CsLiTe (space group Pnma, No. 62) was studied in DFT (PBEsol), where its average volume per atom equals 38.0 Å³/atom.
MnPtF6 (space group R-3, No. 148) was studied in DFT (PBEsol), where its average volume per atom equals 13.8 Å³/atom. In the lab, MnPtF6 (R-3) shows a volume of 13.30 Å³/atom (diffraction).
zinc-blende HgSe (space group F-43m, No. 216) (-0.5% axial strain in the [111] direction) was studied in Stillinger-Weber (force field), where its average volume per atom equals 28.1 Å³/atom. Experimentally, unstrained HgSe (F-43m) has a volume of 28.15 Å³/atom (diffraction).
Within DFT (r2SCAN), TiC (space group P-6m2, No. 187) is found to have an average volume per atom of 10.7 Å³/atom. Experimentally, TiC (Fm-3m) has a volume of 10.13 Å³/atom (diffraction).
Ga6P2AsSb3 (space group P3m1, No. 156) was studied in PET-MAD-S 1.6 (machine-learned potential), where its average volume per atom equals 24.9 Å³/atom.
Within hybrid DFT (HSE06), CsRb3Br8 (space group Cm) is found to have an average volume per atom of 44.3 Å³/atom.
In2NBi (space group P4/nmm, No. 129) was studied in hybrid DFT (HSE06), where its average volume per atom equals 21.6 Å³/atom.
MgZn2F6 (space group P-31m, No. 162) (at 16 GPa) was studied in PBEsol+D3(BJ), where its average volume per atom equals 9.8 Å³/atom.
ZrCo2P2 (space group P-3m1, No. 164) (+1% axial strain in the [11-20] direction) was studied in DFT (r2SCAN), where its average volume per atom equals 14.0 Å³/atom.
Cu3Rh (space group Immm) was studied in DFT (r2SCAN), where its average volume per atom equals 12.2 Å³/atom.
HfRh2Al (space group Fm-3m) was studied in optB88-vdW, where its average volume per atom equals 15.8 Å³/atom.
Within DFT (r2SCAN), Hf3Zn2Ga (space group P-3m1, No. 164) is found to have an average volume per atom of 17.8 Å³/atom.
ZrCu2In (space group Fm-3m, No. 225) was studied in DFT (PBEsol), where its average volume per atom equals 16.0 Å³/atom. As measured, ZrCu2In (Fm-3m) has a volume of 16.15 Å³/atom (diffraction).
Ba2MnZn2Sb2O2 (space group I4/mmm, No. 139) was studied in r²SCAN+rVV10, where its average volume per atom equals 21.1 Å³/atom.
NaBiHf2O6 (space group R3, No. 146) was studied in HSE03+SOC, where its average volume per atom equals 13.5 Å³/atom.
Nb3SeTe8 (space group C2/m, No. 12) was studied in optB88-vdW, where its average volume per atom equals 29.6 Å³/atom.
MnFeNi (space group Imm2, No. 44) was studied in SevenNet-0 (machine-learned potential), where its average volume per atom equals 11.0 Å³/atom.
Sc4SnN2S (space group P-6m2, No. 187) was studied in PET-MAD-S 1.6 (machine-learned potential), where its average volume per atom equals 15.5 Å³/atom.
InAlP2 (space group Pmm2) was studied in DFT (LDA), where its average volume per atom equals 22.3 Å³/atom.
WTi5C3N3 (space group P4mm) was studied in hybrid DFT (HSE06), where its average volume per atom equals 9.7 Å³/atom.
Within MACE-MPA-0 (machine-learned potential), Nb2Ta (space group C2/m, No. 12) (+1.5% axial strain in the [100] direction) is found to have an average volume per atom of 18.3 Å³/atom.
Zr3MoSi2Ge2 (space group Pmm2, No. 25) was studied in DFT (r2SCAN), where its average volume per atom equals 17.9 Å³/atom.
Within HSE12, Fe6SiGe2 (space group P-62m, No. 189) (remark: doubtful: it relaxed to a cell whose proportions differ from the given one's by over 8%) is found to have an average volume per atom of 13.4 Å³/atom.
Within optPBE-vdW, CsBaBr3 (space group Pnma) is found to have an average volume per atom of 41.9 Å³/atom.